Computed values

r²SCAN run on MgPb₄SSe₄ (space group #160) finished: formation energy = -0.66 eV/atom
PBEsol run on Mg2IrCuN2 (space group Pmmm) finished: density of states within about 0.2 eV of the Fermi level = 0.304 states/eV per atom
r²SCAN run on BaAgGe3 (space group I4mm) finished: density = 6.674 g/cm³, mean distance to the nearest neighbour = 2.825 Å, lattice constant a = 4.672 Å, lattice constant c = 10.56 Å, mean distance from the Ag site to its 5 nearest neighbours = 2.657 Å
HSE06 run on MnAlIn (space group #74) (remark: not the ground state) finished: calculated band gap = 0.00 eV
AM05 run on NbW₃Si₈ (space group #47) finished: formation energy = -0.54 eV/atom
r²SCAN run on ordered Mg₀.₅Zn₀.₅O (space group #123) finished: volume = 9.5 Å³/atom
r²SCAN run on In₄GaPAs₄ (space group #160), +4.5% equibiaxial strain in (0001), other strain components zero finished: energy relative to the unstrained cell = 44.73 meV/atom, mean in-plane stress, positive in tension = 5.354 GPa
PET-OMat-S (machine-learned potential) run on In2Ga3AsSb4 (space group Imm2) finished: volume = 31.2 Å³/atom
MACE-MPA-0 (machine-learned potential) run on LiCo2Si (space group Fm-3m) (remark: without LO-TO splitting) finished: highest zone-center phonon frequency = 467 cm-1
r²SCAN run on RbCuSeTe₂ (space group #15), using the RbAuSeTe₂ cell parameters finished: lowest optical phonon at the zone centre (negative if imaginary) = 15.78 cm⁻¹
PET-OMAD-S (machine-learned potential) run on HfTiZnIn (space group #99) finished: volume = 17.9 Å³/atom
MACE-MPA-0 (machine-learned potential) run on Na₂Ga₂SSe₃ (space group #160) (remark: doubtful: it includes the strain energy of another functional's geometry) finished: formation energy = -0.15 eV/atom
LDA run on Sc₃Pd₂Ni (space group #123), uniaxially strained by -1% along [110] finished: density of states within about 0.2 eV of the Fermi level = 0.631 states/eV per atom, energy relative to the unstrained cell = 0.619 meV/atom, uniaxial stress, positive in tension = -1.253 GPa
r²SCAN run on BaLaNO (space group #160), (10-10) plane strained biaxially by +1.5% finished: lowest optical phonon at the zone centre (negative if imaginary) = 51.94 cm⁻¹
r2SCAN+D3(BJ)-ATM run on Zn₄SSeTe₂ (space group #8) finished: volume = 24.5 Å³/atom
HSE06 run on zinc blende MgSe (space group #216) finished: calculated smallest direct gap = 3.636 eV; vs measured: band gap = 4.05 eV (zinc blende, 300 K)
r2SCAN+rVV10 run on HfIrPtNi (space group #47) finished: volume = 14.6 Å³/atom
HSE06 run on Cs₂KCo₃Se₆ (space group #12), (100) plane strained biaxially by +2.4% finished: lattice constant a = 6.348 Å, lattice constant b = 11.39 Å, lattice constant c = 8.183 Å, density = 5.618 g/cm³, mean distance to the nearest neighbour = 2.689 Å, shortest distance from Se to its first shell of neighbours = 2.436 Å
r²SCAN run on HfTiO4 (space group P21/m) finished: density = 7.497 g/cm³, mean distance to the nearest neighbour = 1.970 Å, lattice constant a = 5.684 Å, lattice constant b = 3.374 Å, lattice constant c = 7.163 Å, β of the conventional cell = 110.5 °; vs measured: HfTiO4 (Pbcn): density = 7.21 g/cm³
HSE06 run on ZrPd₂Ga (space group #225) finished: lowest optical phonon at the zone centre (negative if imaginary) = 60.84 cm⁻¹
LDA run on Zn₂Si (space group #225) finished: lowest optical phonon at the zone centre (negative if imaginary) = 137.9 cm⁻¹
r²SCAN run on ordered Sn₀.₃₇₅Si₀.₁₂₅Ge₀.₅ (space group #8), uniaxially strained by +1.5% along [001] (remark: without LO-TO splitting) finished: highest zone-center phonon frequency = 342 cm-1
PET-OMat-S (machine-learned potential) run on YPtGe3 (space group I4mm) finished: lowest optical phonon at the zone centre (negative if imaginary) = 46.99 cm⁻¹
HSE06 run on In5Ga3Sb8 (space group I-4m2) finished: volume = 32.5 Å³/atom
Stillinger-Weber (force field) run on Zn₃CdSSeTe₂ (space group #8) finished: volume = 26.1 Å³/atom
PBEsol run on Bi₄O₄TeS (space group #65) (remark: doubtful: it relaxed to a cell whose proportions differ from the given one's by over 8%) finished: longitudinal speed of sound in a polycrystal = 3.707 km/s, transverse speed of sound in a polycrystal = 1.883 km/s, elastic Debye temperature = 236.6 K
LDA+SOC run on WCo (space group #51) (remark: without LO-TO splitting) finished: highest zone-center phonon frequency = 273 cm-1
PBEsol run on B3 BeTe, uniaxially strained by +1% along [001] (remark: without LO-TO splitting) finished: highest zone-center phonon frequency = 469 cm-1; vs measured: BeTe (F-43m): highest zone-centre phonon = 461 cm⁻¹ (film, Raman scattering)
HSE06 run on Th₂NSbO (space group #156) (remark: doubtful: it includes the strain energy of another functional's geometry) finished: formation energy = -2.22 eV/atom
SCAN+rVV10 run on Na2CuPS4 (space group I-4) finished: formation energy = -0.85 eV/atom
HSE12s run on NiRhAl₂ (space group #225) (remark: without LO-TO splitting) finished: highest zone-center phonon frequency = 336 cm-1
HSE06 run on Ga₃NPSb (space group #1) finished: calculated band gap = 0.00 eV